Computed values

Within PBE, NaBiSSe (I41md) (-0.5% biaxial strain in the (110) plane) is found to have a calculated smallest direct gap of 0.821 eV.
CuGaI4 (I-4) (+1.5% biaxial strain in the (001) plane) was studied in PBEsol, where its lattice constant a equals 6.218 Å, its lattice constant c equals 11.19 Å, its density equals 4.918 g/cm³, its mean distance to the nearest neighbour equals 2.574 Å, its shortest distance from Cu to its first shell of neighbours equals 2.573 Å and its longest distance from Cu to its first shell of neighbours equals 2.573 Å. When unstrained CuGaI4 (I-4) is measured, a = 6.123, c = 11.497 Å (diffraction).
Within LDA, Ga3Al3PAs5 (P3m1) (remark: doubtful) is found to have a mean electronic relative permittivity of 11.34 and a long-wavelength refractive index (mean over directions) of 3.368.
Ba2ScTaO6 (P4/mmm) (on the lattice of Ba2GaTaO6) was studied in PBE, where its mean distance to the nearest neighbour equals 2.156 Å and its mean distance from the Sc site to its 6 nearest neighbours equals 2.084 Å.
Within MACE-MPA-0 (machine-learned potential), K3ClI2 (P-3m1) (-1.2% biaxial strain in the (11-20) plane) is found to have an energy relative to the unstrained cell of 0.841 meV/atom and a mean in-plane stress, positive in tension of -0.276 GPa.
ScNbSi (Fmmm) was studied in r2SCAN, where its lattice constant a equals 5.160 Å, its lattice constant b equals 8.805 Å, its lattice constant c equals 9.315 Å, its density equals 5.209 g/cm³, its mean distance to the nearest neighbour equals 2.685 Å and its shortest distance from Nb to its first shell of neighbours equals 2.702 Å.
Within LAK, Mn2ZrTiO6 (R3) (-0.75% biaxial strain in the (0001) plane) (remark: doubtful: it includes the strain energy of another functional's geometry) is found to have an energy relative to the unstrained cell of 12.27 meV/atom.
TaSbSe5 (I4mm) was studied in PBEsol, where its density equals 3.706 g/cm³, its mean distance to the nearest neighbour equals 2.487 Å, its lattice constant a equals 6.499 Å, its lattice constant c equals 14.80 Å and its mean distance from the Se site to its 2 nearest neighbours equals 2.624 Å.
CaF2 (Fm-3m) (-1% biaxial strain in the (001) plane) was studied in PBEsol, where its calculated band gap equals 7.2 eV. Measurements on unstrained CaF2 (fluorite, Fm-3m) find a band gap of 12.0 eV.
Hg5Se2Te3 (I-4m2) was studied in RPBE, where its calculated band gap equals 0.0 eV.
SrCaH4 (Pmn2_1) was studied in r2SCAN, where its mean electron mass equals 0.91 electron masses.
BaSnZr2O6 (P4/mmm) was studied in PBEsol, where its volume equals 14 Å³ per atom.
Within PET-OMat-S (machine-learned potential), ScCo3P2 (P6/mmm) is found to have an elastic constant C44 of 76.07 GPa, a Poisson's ratio (Hill average) of 0.291, a longitudinal speed of sound in a polycrystal of 6.866 km/s, a transverse speed of sound in a polycrystal of 3.731 km/s and an elastic Debye temperature of 534.1 K.
anatase-type ZrO2 (-1% biaxial strain in the (110) plane) was studied in LDA, where its energy relative to the unstrained cell equals 1.493 meV/atom and its mean in-plane stress, positive in tension equals -1.710 GPa.
Within PBE, MoCoSi (P-62m) (+1.5% uniaxial strain along [11-20]) is found to have a mean transverse strain of -0.465 %.
Within r2SCAN, FePtNi6 (Cmcm) (remark: doubtful: it includes the strain energy of another functional's geometry) is found to have an energy of formation of -0.1 eV per atom.
La4Zr3O12 (R-3) (-0.5% biaxial strain in the (0001) plane) was studied in MACE-MPA-0 (machine-learned potential), where its volume equals 14 Å³ per atom.
Cr3SiO8 (Pmmm) was studied in PBE, where its volume equals 9 Å³ per atom.
Within PET-OMat-S+D3(BJ) (machine-learned potential), HfSnSe4 (C2/m) (+3.6% biaxial strain in the (100) plane) is found to have an energy relative to the unstrained cell of 21.95 meV/atom and a mean in-plane stress, positive in tension of 3.620 GPa.
Within HSE06, a sheet of Mn2AsPS6 (+6% biaxial strain in its plane) is found to have a net moment of 0.8 μB per atom.
Within PBEsol, Ni2GeSi (Pmn21) (+0.75% uniaxial strain along [001]) is found to have a volume of 12 Å³ per atom.
Within r2SCAN, MgAlPO5 (P2_1/c) (+3.38% shear strain between [010] and [001]) is found to have an energy relative to the unstrained cell of 2.155 meV/atom and a shear stress of 1.645 GPa.
Within PBEsol, Ga3NPAs (Cm) (-2% biaxial strain in the (001) plane) is found to have a density of states within about 0.2 eV of the Fermi level of 0.029 states/eV per atom, an energy relative to the unstrained cell of 8.028 meV/atom and a mean in-plane stress, positive in tension of -3.683 GPa.
As2O5 (Fdd2) (+2.4% biaxial strain in the (100) plane) was studied in PBEsol, where its energy relative to the unstrained cell equals 1.716 meV/atom and its mean in-plane stress, positive in tension equals 0.952 GPa.
CsLaSb2O7 (P4/mmm) was studied in SevenNet-l3i5 (machine-learned potential), where its lowest optical phonon at the zone centre (negative if imaginary) equals 42.92 cm⁻¹.
Within rev-vdW-DF2, 2H-SiC (P63mc) (started as wurtzite) is found to have an energy relative to the P3m1 structure of -822.0 meV/atom.
In2Ga2Al3P7 (I-4m2) (-3% uniaxial strain along [001]) was studied in PBEsol, where its mean transverse strain equals 1.053 %.
Sn2GeSi (R3m) was studied in r2SCAN, where its volume equals 28 Å³ per atom.
Within PBEsol, a sheet of CeLaTe6 (+1% biaxial strain in its plane) is found to have a mean distance to the nearest neighbour of 3.167 Å, a height between the outermost atoms of 9.112 Å, a shortest distance from La to its first shell of neighbours of 3.248 Å and a longest distance from La to its first shell of neighbours of 3.355 Å.
Within PBEsol, VNbO4 (Cmmm) (+0.8% biaxial strain in the (001) plane) is found to have a lattice constant a of 6.621 Å, a lattice constant b of 6.714 Å, a lattice constant c of 2.933 Å, a density of 5.295 g/cm³, a mean distance to the nearest neighbour of 1.978 Å and a shortest distance from Nb to its first shell of neighbours of 2.006 Å.
4H-Ge (+2.25% shear strain between [1-100] and [0001]) was studied in LDA, where its energy relative to the unstrained cell equals 1.617 meV/atom and its shear stress equals 1.050 GPa.
Within PBEsol, SnGeTe2 (R-3m) (-2% biaxial strain in the (11-20) plane) is found to have a lattice constant c of 20.77 Å, a density of 6.730 g/cm³, a mean distance to the nearest neighbour of 2.953 Å, a shortest distance from Ge to its first shell of neighbours of 2.916 Å, a longest distance from Ge to its first shell of neighbours of 2.966 Å and a strain normal to the (11-20) plane of 1.217 %.